Relaxed structures from a DFT study of interstitial P in La2O3 (Ia-3)

They can include metastable forms and reference structures, such as a clean host or a free molecule. Learned potentials proposed many of the starting structures, and made any amorphous part.

A periodic cell (La32O48P, net moment 1 μB), relaxed in DD-RSH-CAM:
81
Lattice="0 0 -11.3787 0 11.3787 0 11.3787 0 0" pbc="T T T"
La 2.831 3.175 -11.373
La 5.657 5.719 -11.374
O 4.18 1.499 -10.252
O 7.232 4.264 -10.22
O 1.551 7.166 -10.21
O 9.77 9.93 -10.224
O 10.01 1.751 -9.994
O 1.151 4.125 -9.931
O 6.851 7.276 -9.912
O 4.549 9.79 -9.918
O 7.105 1.158 -9.802
O 4.204 4.543 -9.805
O 9.893 6.837 -9.794
O 1.402 10.169 -9.813
La 5.718 2.894 -8.894
La 11.291 8.476 -8.791
P 0.86 11.314 -8.601
La 3.547 0.031 -8.501
La 2.482 5.688 -8.536
La 8.187 5.687 -8.531
La 8.848 11.375 -8.539
La 11.336 2.85 -8.271
La 5.71 8.498 -8.174
O 9.903 4.525 -7.28
O 4.202 6.843 -7.266
O 7.104 10.228 -7.267
O 1.469 1.231 -7.223
O 6.86 4.11 -7.156
O 4.586 1.61 -7.129
O 1.14 7.251 -7.143
O 10.007 9.618 -7.088
O 9.789 1.436 -6.861
O 1.564 4.223 -6.858
O 7.233 7.121 -6.848
O 4.182 9.893 -6.797
La 2.821 2.513 -5.666
La 8.537 3.173 -5.696
La 5.66 5.666 -5.692
La 11.37 5.672 -5.686
La 2.833 8.201 -5.694
La 11.342 11.277 -5.72
La 8.476 8.813 -5.645
La 5.726 11.373 -5.627
O 7.281 1.469 -4.512
O 4.076 4.221 -4.52
O 9.79 7.127 -4.5
O 1.562 9.896 -4.517
O 1.141 1.56 -4.236
O 10.198 4.104 -4.237
O 4.52 7.264 -4.226
O 6.822 9.82 -4.181
O 4.205 1.179 -4.094
O 7.133 4.521 -4.117
O 1.46 6.846 -4.109
O 9.911 10.191 -4.091
La 5.671 2.849 -3.18
La 11.368 8.521 -3.17
La 2.47 0.001 -2.847
La 8.204 0 -2.849
La 3.166 5.692 -2.846
La 8.85 5.691 -2.848
La 11.367 2.862 -2.533
La 5.666 8.538 -2.506
O 9.901 1.194 -1.61
O 1.458 4.531 -1.587
O 7.124 6.86 -1.583
O 4.198 10.203 -1.58
O 6.818 1.56 -1.5
O 4.519 4.123 -1.46
O 10.197 7.274 -1.459
O 1.14 9.817 -1.447
O 1.549 1.479 -1.173
O 9.79 4.253 -1.195
O 4.064 7.174 -1.156
O 7.274 9.912 -1.174
La 5.717 0.008 -0.048
La 11.296 0.106 -0.021
La 8.471 2.574 -0.044
La 11.369 5.697 -0.013
La 8.525 8.2 -0.003
La 2.824 8.868 -0.02

A periodic cell (La32O48P, charge -1), relaxed in DD-RSH-CAM:
81
Lattice="0 0 -11.3787 0 11.3787 0 11.3787 0 0" pbc="T T T"
La 8.622 8.223 -11.369
La 11.372 0.131 -11.326
La 2.967 3.196 -11.313
La 5.749 5.702 -11.328
O 9.903 9.92 -10.276
O 4.316 1.488 -10.238
O 7.337 4.247 -10.18
O 1.642 7.237 -10.18
O 7.263 1.091 -9.972
O 10.093 1.863 -9.964
O 4.65 9.753 -9.953
O 1.244 4.188 -9.93
O 6.948 7.276 -9.912
O 4.264 4.613 -9.804
O 10 6.884 -9.771
O 1.619 10.339 -9.638
La 11.359 8.567 -8.765
La 5.97 2.747 -8.733
La 3.629 11.359 -8.554
P 0.875 0.041 -8.507
La 2.584 5.712 -8.519
La 8.252 5.732 -8.52
La 8.852 0.154 -8.4
La 11.347 2.985 -8.317
La 5.797 8.493 -8.165
O 9.956 4.564 -7.297
O 7.236 10.074 -7.286
O 7.337 1.536 -7.189
O 6.873 4.301 -7.163
O 4.267 6.863 -7.223
O 4.389 1.666 -7.125
O 1.227 7.282 -7.12
O 10.118 9.634 -6.99
O 1.621 4.157 -6.876
O 10.218 1.504 -6.79
O 7.311 7.139 -6.813
O 4.298 9.916 -6.836
La 5.99 0.171 -5.796
La 8.504 3.067 -5.814
La 0.057 5.671 -5.657
La 5.759 5.706 -5.666
La 2.936 8.239 -5.682
La 2.963 2.605 -5.561
La 8.537 8.794 -5.622
La 11.374 11.224 -5.59
O 4.142 4.254 -4.486
O 9.895 7.118 -4.475
O 1.667 9.895 -4.455
O 1.265 1.543 -4.275
O 7.428 1.5 -4.346
O 10.347 4.125 -4.203
O 4.587 7.303 -4.199
O 6.938 9.872 -4.198
O 4.323 1.258 -4.071
O 7.218 4.519 -4.129
O 1.549 6.848 -4.085
O 10.017 10.173 -4.032
La 5.791 2.859 -3.138
La 0.098 8.502 -3.117
La 8.942 5.661 -2.861
La 2.595 0.02 -2.823
La 8.296 -0.001 -2.806
La 3.255 5.726 -2.798
La 0.087 2.881 -2.513
La 5.767 8.558 -2.521
O 10.019 1.204 -1.57
O 1.56 4.557 -1.565
O 7.212 6.857 -1.596
O 4.282 10.196 -1.603
O 6.899 1.567 -1.491
O 4.612 4.137 -1.427
O 10.293 7.278 -1.447
O 1.231 9.835 -1.386
O 1.672 1.496 -1.156
O 9.909 4.27 -1.189
O 7.352 9.895 -1.183
O 4.148 7.196 -1.127
La 5.815 0.012 -0.059
La 8.543 2.59 -0.054
La 0.09 5.739 0.001
La 2.926 8.877 -0.006

A periodic cell (La32O48P, charge -2, net moment 1 μB), relaxed in DD-RSH-CAM:
81
Lattice="0 0 -11.3787 0 11.3787 0 11.3787 0 0" pbc="T T T"
La 0.087 5.74 -11.352
La 2.961 3.193 -11.303
La 5.764 5.687 -11.341
La 8.648 8.234 -11.35
La 0.097 0.108 -11.229
O 4.317 1.472 -10.277
O 7.352 4.232 -10.185
O 1.671 7.162 -10.204
O 9.926 9.951 -10.238
O 7.267 1.075 -9.974
O 4.696 9.711 -9.998
O 10.106 1.846 -9.926
O 1.224 4.174 -9.906
O 6.962 7.267 -9.918
O 1.694 10.123 -9.884
O 4.267 4.605 -9.804
O 10.013 6.908 -9.767
La 0.071 8.661 -8.787
La 5.949 2.724 -8.741
La 3.582 11.289 -8.638
La 2.58 5.712 -8.517
La 8.251 5.738 -8.522
La 8.854 0.178 -8.369
La 11.308 3.017 -8.274
P 0.915 0.311 -8.245
La 5.8 8.49 -8.175
O 9.924 4.608 -7.252
O 7.245 10.07 -7.294
O 7.285 1.538 -7.193
O 4.371 1.622 -7.17
O 6.838 4.309 -7.179
O 4.27 6.862 -7.23
O 1.246 7.299 -7.117
O 10.143 9.691 -7.002
O 1.604 4.182 -6.856
O 4.298 9.894 -6.863
O 7.311 7.142 -6.815
O 10.069 1.576 -6.666
La 5.96 0.163 -5.822
La 8.459 3.081 -5.8
La 5.743 5.709 -5.674
La 2.928 8.259 -5.69
La 2.945 2.566 -5.616
La 0.05 5.686 -5.644
La 8.556 8.808 -5.644
La 11.334 11.305 -5.553
O 4.129 4.233 -4.515
O 9.881 7.124 -4.474
O 1.651 9.912 -4.463
O 7.395 1.495 -4.343
O 1.261 1.568 -4.25
O 10.348 4.144 -4.174
O 4.583 7.301 -4.211
O 6.946 9.856 -4.215
O 4.312 1.242 -4.11
O 7.187 4.536 -4.096
O 1.545 6.859 -4.077
O 9.989 10.164 -4.023
La 5.77 2.843 -3.146
La 0.092 8.521 -3.118
La 2.592 0.015 -2.828
La 8.298 0.001 -2.805
La 3.251 5.705 -2.813
La 8.947 5.662 -2.846
La 0.085 2.875 -2.488
La 5.786 8.54 -2.531
O 10.033 1.195 -1.556
O 1.56 4.559 -1.551
O 7.237 6.857 -1.577
O 4.302 10.186 -1.641
O 6.901 1.567 -1.493
O 4.608 4.116 -1.433
O 10.3 7.284 -1.435
O 1.236 9.838 -1.445
O 9.899 4.263 -1.171
O 4.201 7.137 -1.177
O 7.37 9.892 -1.188
O 1.694 1.499 -1.148
La 5.822 11.377 -0.069
La 8.566 2.554 -0.044
La 2.923 8.847 -0.041

A periodic cell (La32O48P, charge -3), relaxed in DD-RSH-CAM:
81
Lattice="0 0 -11.3787 0 11.3787 0 11.3787 0 0" pbc="T T T"
La 5.775 5.669 -11.356
La 2.951 3.189 -11.28
La 0.088 5.739 -11.342
La 8.666 8.243 -11.337
La 0.18 0.113 -11.148
O 4.324 1.458 -10.312
O 7.372 4.219 -10.193
O 1.686 7.124 -10.214
O 9.966 9.97 -10.206
O 4.713 9.644 -10.053
O 7.271 1.054 -9.985
O 1.696 10.02 -9.992
O 10.125 1.792 -9.911
O 1.21 4.184 -9.902
O 6.976 7.255 -9.926
O 4.274 4.601 -9.801
O 10.023 6.922 -9.756
La 5.939 2.707 -8.754
La 0.126 8.699 -8.795
La 3.567 11.247 -8.687
La 2.574 5.713 -8.511
La 8.249 5.739 -8.518
La 8.856 0.191 -8.346
La 11.272 3.04 -8.257
La 5.8 8.48 -8.185
P 1.147 0.654 -7.933
O 7.25 10.063 -7.309
O 7.258 1.542 -7.206
O 4.418 1.588 -7.203
O 6.81 4.317 -7.192
O 9.884 4.649 -7.19
O 4.267 6.863 -7.237
O 1.252 7.321 -7.113
O 10.165 9.748 -7.03
O 4.308 9.869 -6.88
O 1.591 4.24 -6.842
O 7.31 7.145 -6.817
O 9.943 1.589 -6.601
La 5.938 0.159 -5.843
La 8.42 3.1 -5.789
La 2.888 2.494 -5.72
La 5.715 5.707 -5.678
La 2.918 8.284 -5.69
La 8.571 8.822 -5.659
La 0.047 5.693 -5.63
La 11.308 0.004 -5.55
O 4.115 4.218 -4.542
O 9.864 7.13 -4.472
O 1.644 9.915 -4.452
O 7.36 1.491 -4.343
O 4.291 1.215 -4.154
O 1.25 1.589 -4.207
O 4.577 7.303 -4.221
O 6.95 9.834 -4.227
O 10.346 4.153 -4.146
O 7.158 4.546 -4.073
O 1.542 6.868 -4.067
O 9.957 10.143 -4.015
La 5.728 2.825 -3.167
La 0.085 8.544 -3.124
La 2.581 0.016 -2.837
La 3.247 5.677 -2.838
La 8.946 5.661 -2.837
La 8.297 11.376 -2.815
La 0.086 2.867 -2.47
La 5.798 8.523 -2.542
O 4.318 10.175 -1.677
O 10.033 1.187 -1.552
O 7.255 6.856 -1.562
O 6.894 1.562 -1.497
O 1.558 4.559 -1.543
O 1.235 9.847 -1.48
O 4.601 4.091 -1.434
O 10.298 7.289 -1.425
O 9.891 4.258 -1.153
O 4.231 7.089 -1.215
O 7.387 9.887 -1.192
O 1.705 1.501 -1.126
La 2.923 8.812 -0.086
La 5.82 11.358 -0.084
La 8.578 2.518 -0.045

A periodic cell (La32O48P, net moment 1 μB), relaxed in HSE06 with forces of up to 0.12 eV/Å left:
81
Lattice="0 0 -11.3787 0 11.3787 0 11.3787 0 0" pbc="T T T"
La 2.833 3.175 -11.372
La 5.662 5.712 -11.377
La 8.537 8.211 -11.371
La 11.345 0.101 -11.349
O 4.172 1.482 -10.271
O 7.237 4.257 -10.221
O 1.569 7.153 -10.212
O 9.79 9.945 -10.211
O 10.012 1.764 -9.979
O 1.138 4.124 -9.924
O 6.858 7.27 -9.912
O 4.587 9.762 -9.941
O 1.481 10.142 -9.857
O 7.104 1.146 -9.8
O 4.206 4.536 -9.798
O 9.906 6.852 -9.784
La 5.709 2.877 -8.887
La 11.338 8.531 -8.796
La 3.529 11.348 -8.566
La 8.844 0.003 -8.529
P 0.843 0.065 -8.466
La 2.489 5.689 -8.532
La 8.193 5.692 -8.537
La 11.293 2.901 -8.278
La 5.716 8.488 -8.18
O 9.894 4.545 -7.274
O 4.206 6.834 -7.269
O 7.105 10.225 -7.27
O 1.415 1.215 -7.243
O 6.849 4.1 -7.155
O 4.549 1.596 -7.148
O 1.148 7.258 -7.139
O 10.015 9.625 -7.076
O 1.555 4.215 -6.856
O 9.769 1.447 -6.841
O 7.235 7.114 -6.846
O 4.17 9.883 -6.816
La 2.823 2.515 -5.668
La 8.526 3.174 -5.686
La 5.657 5.661 -5.694
La 11.371 5.682 -5.677
La 2.831 8.206 -5.695
La 11.299 11.275 -5.667
La 8.468 8.802 -5.644
La 5.713 11.375 -5.645
O 7.275 1.467 -4.519
O 4.064 4.208 -4.534
O 9.788 7.126 -4.497
O 1.552 9.9 -4.522
O 1.133 1.562 -4.24
O 10.199 4.104 -4.23
O 4.523 7.261 -4.231
O 6.813 9.818 -4.19
O 4.199 1.173 -4.105
O 7.125 4.523 -4.106
O 1.458 6.847 -4.1
O 9.9 10.185 -4.077
La 5.667 2.843 -3.18
La 11.368 8.517 -3.152
La 2.473 0 -2.844
La 8.207 0 -2.842
La 3.162 5.686 -2.844
La 8.844 5.688 -2.84
La 11.368 2.857 -2.525
La 5.671 8.528 -2.512
O 9.91 1.184 -1.601
O 1.459 4.534 -1.583
O 7.134 6.856 -1.574
O 4.205 10.204 -1.601
O 6.817 1.56 -1.507
O 4.523 4.111 -1.462
O 10.2 7.276 -1.451
O 1.133 9.821 -1.456
O 1.565 1.483 -1.168
O 9.79 4.252 -1.184
O 4.076 7.154 -1.169
O 7.285 9.91 -1.174
La 5.722 0 -0.059
La 8.473 2.568 -0.047
La 11.372 5.707 -0.003
La 2.82 8.859 -0.027

A periodic cell (La32O48P, charge +4, net moment 1 μB), relaxed in DD-RSH-CAM:
81
Lattice="0 0 -11.3787 0 11.3787 0 11.3787 0 0" pbc="T T T"
P 0.071 2.776 -10.848
O 4.126 1.46 -10.306
O 7.232 4.22 -10.231
O 1.607 7.081 -10.22
O 9.727 9.952 -10.194
O 10.602 1.847 -9.989
O 0.95 3.683 -9.994
O 6.876 7.276 -9.965
O 4.148 4.507 -9.86
O 9.973 6.872 -9.881
O 4.48 9.79 -9.935
O 1.383 10.177 -9.874
O 7.231 1.196 -9.842
La 5.702 2.843 -8.867
La 11.369 8.525 -8.831
La 3.143 0.008 -8.564
La 8.22 5.686 -8.571
La 2.567 5.744 -8.473
La 8.806 11.333 -8.465
La 5.689 8.54 -8.256
La 0.016 2.842 -7.79
O 4.195 6.864 -7.364
O 7.172 10.23 -7.344
O 4.506 1.584 -7.201
O 6.853 4.108 -7.214
O 9.911 4.554 -7.198
O 1.188 7.273 -7.18
O 10.201 9.81 -7.155
O 1.473 1.13 -7.124
O 7.258 7.156 -6.92
O 4.11 9.931 -6.918
O 9.791 1.445 -6.832
O 1.611 4.242 -6.838
La 5.661 5.697 -5.776
La 5.694 0.004 -5.747
La 2.924 2.486 -5.652
La 8.466 3.217 -5.699
La 0.006 5.764 -5.673
La 2.879 8.216 -5.737
La 8.493 8.855 -5.725
La 11.346 11.311 -5.657
O 7.256 1.488 -4.576
O 4.134 4.213 -4.561
O 9.808 7.197 -4.594
O 1.621 9.905 -4.562
O 4.523 7.279 -4.298
O 6.839 9.807 -4.291
O 10.195 4.167 -4.182
O 7.134 4.609 -4.243
O 4.236 1.118 -4.149
O 1.465 6.886 -4.133
O 9.915 10.189 -4.114
O 1.201 1.548 -4.027
La 5.745 2.874 -3.237
La 11.37 8.518 -3.246
La 8.673 5.843 -3.047
La 2.612 11.228 -3.02
La 3.197 5.705 -2.911
La 8.165 11.37 -2.902
La 11.303 2.888 -2.652
La 5.668 8.553 -2.579
O 9.863 1.17 -1.591
O 1.489 4.495 -1.629
O 7.143 6.924 -1.648
O 4.203 10.21 -1.593
O 6.73 1.508 -1.506
O 4.616 4.141 -1.53
O 10.204 7.256 -1.523
O 1.179 9.833 -1.524
O 4.107 7.159 -1.211
O 7.272 9.908 -1.207
O 0.973 1.927 -0.351
O 10.514 3.659 -0.261
La 8.265 2.51 -0.13
La 3.144 3.24 -0.078
La 5.756 5.737 -0.075
La 0.081 5.955 -0.128
La 11.23 11.063 -0.126
La 8.48 8.203 -0.032
La 2.89 8.855 -0.018
La 5.694 11.305 -0.016
